## wurtzite SnC (P63mc), +0.75% biaxial strain in the (0001) plane
PBE results
strain perpendicular to the (0001) plane: -0.231 %

## CaGa2SnO6 (R-3, rhombohedral), at 3 GPa
PBE0@PBE results
calculated band gap: 5.8 eV

## SiGe (P3m1, trigonal)
Tersoff (force field) results
min. optical phonon freq. at Γ (imag. as negative): 81.41 cm^-1

## marcasite-type ruthenium diarsenide
PBE results
E_form: -0.4 eV per atom

## Co2FeAl (Cmcm)
PET-OMat-S (machine-learned potential) results
average volume per atom: 12 Å3/atom

## rutile titania
LDA results
remark: without LO-TO splitting
ω_max(Γ): 816 cm^-1
expt.: highest zone-centre phonon = 826 cm⁻¹ (rutile, single crystal, B2g mode)

## beta-germanium(IV) bromide
revTPSS results
remark: doubtful
mh* (harmonic average over directions): 3.261 m0

## TaSiC2 (P3m1, trigonal)
TPSS results
DOS within ~0.4 eV of EF: 0.304 states/eV per atom

## yttrium nickel borocarbide (I4/mmm, tetragonal), -2% biaxial strain in the (001) plane
PBE results
strain perpendicular to the (001) plane: 1.945 %

## cuprous sulfide (Pn-3m, cubic), +3% biaxial strain in the (001) plane
MACE-MPA-0 (machine-learned potential) results
average volume per atom: 20 Å3/atom
expt.: unstrained Cu2S (P43212): volume = 15.02 Å³/atom (diffraction)

## Ta2VCN2 (Amm2, orthorhombic)
PET-MAD-S 1.6 (machine-learned potential) results
bulk modulus K: 298 GPa

## cubic perovskite lanthanum aluminum oxide
LDA results
a-axis length: 3.747 Å
theoretical density: 6.752 g cm⁻³
mean nearest-neighbour distance: 2.029 Å
minimum distance from La to its nearest neighbors: 2.649 Å
maximum first-shell La–neighbour separation r_max: 2.649 Å
expt.: a = 3.791 Å (cubic perovskite); LaAlO3 (perovskite, R-3c): density = 6.532 g/cm³ (from unit-cell volume)

## CaBaZr2O6 (Amm2, orthorhombic)
SevenNet-l3i5 (machine-learned potential) results
average volume per atom: 15 Å3/atom

## alpha-titanium, -1.6% biaxial strain in the (10-10) plane
GFN1-xTB (tight binding) results
average volume per atom: 18 Å3/atom
expt.: unstrained Ti (P63/mmc): volume = 17.64 Å³/atom (diffraction)

## HfV5CN5 (P3m1)
MACE-MPA-0 (machine-learned potential) results
remark: without LO-TO splitting
ω_max(Γ): 494 cm^-1

## ZrGe5N8 (R-3m, rhombohedral)
SevenNet-l3i5 (machine-learned potential) results
remark: without LO-TO splitting
ω_max(Γ): 776 cm^-1

## aluminum arsenide, -3% uniaxial strain along [111]
GW (G₀W₀@PBE) results
calculated Eg (direct): 2.377 eV
expt.: unstrained AlAs (F-43m): smallest direct gap = 3.13 eV (Gamma-Gamma)

## NbSTe (P-3m1, trigonal), P3m1 order with 25% unlike pairs
LDA results
remark: doubtful: it includes the strain energy of another functional's geometry
energy difference ΔE with respect to the P-6m2 arrangement having 30% dissimilar-atom pairs: -23.45 meV per atom

## ScSbSeTe2, sheet, +4% biaxial strain in its plane
HSE06 results
remark: doubtful
electron affinity: 4.5 eV

## Nb6HgSn (Pm-3)
revPBE results
remark: doubtful: it includes the strain energy of another functional's geometry
E_form: 0.0 eV per atom

## Sc4GaN5 (R-3m)
WC results
calculated band gap: 0.3 eV

## Sn6SSe2Te3 (C2/m)
PET-OMat-S (machine-learned potential) results
min. optical phonon freq. at Γ (imag. as negative): -47.35 cm^-1

## Mo3Fe3Al2 (R-3m, rhombohedral), on the lattice of Mo3Fe3Ga2
PBEsol results
magnetization M: 0.2 μ_B/atom

## Sn2GeSi5 (Cm, monoclinic)
GFN1-xTB (tight binding) results
remark: without LO-TO splitting
ω_max(Γ): 458 cm^-1

## Sr6PbSnO2 (P4/mmm, tetragonal), +2% uniaxial strain along [100], other dimensions held
LDA results
strain energy Es: 3.040 meV per atom
longitudinal stress in uniaxial tension (+) or compression (−): 1.951 GPa

## SnSiO4 (Cmmm), +1.2% biaxial strain in the (010) plane
RPBE results
min. optical phonon freq. at Γ (imag. as negative): 142.1 cm^-1

## Cs2AlGaS4 (C2), +2.4% biaxial strain in the (001) plane
r2SCAN results
average volume per atom: 33 Å3/atom

## Si4GeSn3 (P2, monoclinic)
PBE results
DOS within ~0.2 eV of EF: 0.030 states/eV per atom

## hausmannite (trimanganese tetroxide), +1% biaxial strain in the (100) plane
PBEsol results
remark: not the ground state
lattice parameter c: 9.453 Å
theoretical density: 4.839 g cm⁻³
mean nearest-neighbour distance: 1.944 Å
minimum distance from O to its nearest neighbors: 1.929 Å
maximum first-shell O–neighbour separation r_max: 2.017 Å
strain perpendicular to the (100) plane: -0.668 %
expt.: unstrained Mn3O4 (hausmannite, I41/amd): a = 5.76, c = 9.41 Å; unstrained Mn3O4 (tetragonal, I41/amd): density = 4.84 g/cm³ (298 K)

## WSSe (R3m, rhombohedral)
RPBE results
remark: doubtful: it includes the strain energy of another functional's geometry
E_form: -0.6 eV per atom

## tantalum(V) oxide (Cmmm, orthorhombic), +2% uniaxial strain along [010]
PBEsol results
min. optical phonon freq. at Γ (imag. as negative): 37.89 cm^-1

## omeiite (OsAs2), +1.5% biaxial strain in the (010) plane, other dimensions held
PBEsol results
remark: without LO-TO splitting
ω_max(Γ): 313 cm^-1